Computed values

When ZnGeN2 (Pna21) at ambient pressure is measured, the volume is 11.40 Å³/atom (diffraction). Within r2SCAN meta-GGA, zinc germanium nitride (Ima2) (external pressure of 15 GPa) is found to have an atomic volume of 11.2 Å³ per atom.
Within r2SCAN meta-GGA, a 2D sheet of CoNiBr4 is found to have a maximum local spin moment of 2.558 μB.
Within r2SCAN meta-GGA, In3AlSb4 (Cm) (+3% biaxial strain in the (010) plane, other dimensions held) is found to have an avg. NN distance rNN of 2.813 Å, a smallest first-neighbour distance of antimony of 2.749 Å and a longest center-to-vertex distance in the Sb coordination polyhedron of 2.932 Å.
Al2PAs (R3m) (biaxial ε∥ = +3%, (0001) plane) was studied in r2SCAN meta-GGA, where its calculated band gap Eg equals 1.69 eV.